## SmZnPO (space group R-3m)
derived from HSE06, and from the study of doping limits (r2SCAN+rVV10, against HSE06's band edges) results
span between the two doping limits: 2.21 eV

## HgCd4Te5 (space group R3m)
evGW0 results
calculated band gap: 1.16 eV
observed: HgCd4Te5 (alloy, F-43m): band gap 1.05 eV (300 K, optical transmission)

## Sr7CaMn4Fe4O24 (space group R3m)
DFT-r2SCAN results
volume: 11.1 Å³ per atom

## LaMg3Ir (space group Pnma)
r2SCAN+rVV10 results
calculated band gap: 0.00 eV

## Pr2HoSi2 (space group P4/mbm)
DFT-r2SCAN results
bulk modulus: 73 GPa

## AgPd2F5(1 1 0) surface (space group C2/m)
r2SCAN+rVV10 results
remark: a learned potential puts a cut that couldn't be used 0.30 J/m² lower; the crystal distorts in a learned potential
semilocal electron affinity: 5.41 eV
semilocal ionisation energy: 6.17 eV

## BaPbSi2O6 (space group P21)
DFT-r2SCAN results
shear modulus: 31 GPa
Young's modulus: 74 GPa

## Be2PN3 (space group Cmc21)
DFT-r2SCAN results
volume: 7.8 Å³ per atom